Simulation summary

In the lab, Ga0.75Al0.25N (alloy, P63mc) shows a band gap of 3.95 eV (film, 106 nm, 300 K, spectroscopic ellipsometry).
Task: estimate the GLLB-SC result for ordered Ga$_{0.75}$Al$_{0.25}$N (space group P3m1) (-0.5% isotropic strain within the (0001) plane).
Answer: computed VBM–CBM gap 4.06 eV

Task: estimate the PBE+D3(BJ) result for ordered Zr$_{0.5}$Ti$_{0.5}$Cl$_{4}$ (space group P2).
Answer: volume 26.2 Å3/atom

Q: What does PBEsol give for Sn3PbSeS3 (space group Imma)?
A: The Hill shear modulus is 31.72 GPa, the aggregate Young's modulus Y (VRH) is 80.82 GPa, the frequency of the highest optical mode at Γ in the computed cell is 237.2 1/cm, the energy difference ΔE with respect to the P4/mmm ordered configuration is -5.354 meV/atom, the ν$_{VRH}$ is 0.274 and the longitudinal wave velocity of the polycrystalline aggregate is 4.064 km/s.

Q: What does HSE06 give for an atomically thin sheet of CuBr?
A: The computed minimum vertical band gap is 3.206 eV.

Q: What does HSE06@PBE give for GaLuO$_{3}$ (space group P6$_{3}$/mmc) (-1.6% isotropic strain within the (11$\bar{2}$0) plane)?
A: The computed minimum vertical band gap is 4.647 eV.

Task: estimate the PBEsol result for Ta$_{2}$ScYO$_{8}$ (space group P2).
Answer: heat of formation -3.31 eV/atom

Task: estimate the MACE-MPA-0 (machine-learned potential) result for CoPdSi$_{2}$ (space group P2$_{1}$/m).
Answer: heat of formation -0.55 eV/atom

Q: What does PBE give for ordered Ge$_{0.4}$Si$_{0.6}$ (space group Cm) (under 1 GPa pressure)?
A: The longest Si bond length in the first coordination shell is 2.431 Å and the ΔV/V$_{0}$ is -1.243 %.

Q: What does r²SCAN+rVV10 give for ordered InCl$_{0.5}$I$_{0.5}$ (space group Amm2)?
A: The reciprocal of the direction-averaged inverse hole effective mass is 0.300 m_0.

Q: What does PBEsol give for CuPt-ordered In2PAs (space group R3m) (-2% biaxial strain in the (0001) plane)?
A: The relative change in the (0001) interplanar spacing is 1.249 %.

Task: estimate the PBE+D3(BJ) result for NaSbBr$_{2}$Cl$_{2}$ (space group Pm) (+3% biaxial (100) strain at constant perpendicular cell length).
Answer: elastic strain energy 5.649 meV/atom and average in-plane stress (σ$_{xx}$ + σ$_{yy}$)/2 (tensile > 0) 1.017 GPa

Q: What does PW91 give for an atomically thin sheet of HgGeI$_{4}$?
A: The ionization potential is 5.86 eV.

Q: What does r²SCAN+rVV10 give for CaMnO2 (space group R-3m) (remark: not the ground state)?
A: The net magnetization is 1.25 Bohr magnetons per atom.

As measured, unstrained Cu2CdSnSe4 (tetragonal, I-42m) has a band gap of 0.89 eV.
Task: estimate the HSE06 result for stannite Cu2CdSnSe4 (space group I-42m) (+3% uniaxial strain along [110], other dimensions held).
Answer: computed minimum vertical band gap 0.526 eV

Task: estimate the PBEsol result for ordered Hf$_{0.5}$Zr$_{0.5}$N (space group P$\bar{6}$m2) (uniaxially strained by -3% along [0001]).
Answer: DOS within ~0.4 eV of E$_{F}$ 0.224 states/eV per atom, elastic strain energy 17.50 meV/atom and applied uniaxial stress (σ > 0 for tension) -16.37 GPa

Q: What does LDA give for PtNi$_{3}$ (space group Fm$\bar{3}$m)?
A: The DOS within ~0.2 eV of E$_{F}$ is 1.654 states/eV per atom, the average v$_{F}$ is 2.436 10⁵ m/s and the maximum site-projected spin moment is 0.000 Bohr magnetons.

Q: What does r²SCAN+rVV10 give for ordered VS$_{1.5}$Se$_{0.5}$ (space group P$\bar{6}$m2)?
A: The net magnetization is 0.31 Bohr magnetons per atom.

Q: What does LDA give for MnPdTe$_{2}$Se$_{2}$ (space group P2/m)?
A: The net magnetization is 0.39 Bohr magnetons per atom.

Q: What does PBE give for Sn$_{3}$KP$_{3}$ (space group Pnma)?
A: The lowest zone-center optical phonon frequency (negative if imaginary) is 14.30 1/cm.

In the lab, PtAl (P213) shows a formation enthalpy of -47.95 kcal/mol (298 K).
Q: What does PET-MAD-S 1.6 (machine-learned potential) give for FeSi-type PtAl?
A: The heat of formation is -1.11 eV/atom.

Q: What does HSE06+D3(BJ) give for an atomically thin sheet of In$_{2}$Te$_{3}$ (same cell size and shape as Sb$_{2}$Te$_{3}$)?
A: The computed minimum vertical band gap is 1.535 eV.

Q: What does r2SCAN give for Co$_{2}$NF (space group P$\bar{4}$m2) (remark: doubtful: it includes the strain energy of another functional's geometry)?
A: The heat of formation is -0.43 eV/atom.

Q: What does LDA give for NiTlCs$_{2}$F$_{6}$ (space group Fm$\bar{3}$m)?
A: The lowest zone-center optical phonon frequency (negative if imaginary) is 74.55 1/cm.

Task: estimate the rev-vdW-DF2 result for GaInAsSb (space group R3m) (remark: without LO-TO splitting).
Answer: top zone-centre optical mode 209 1/cm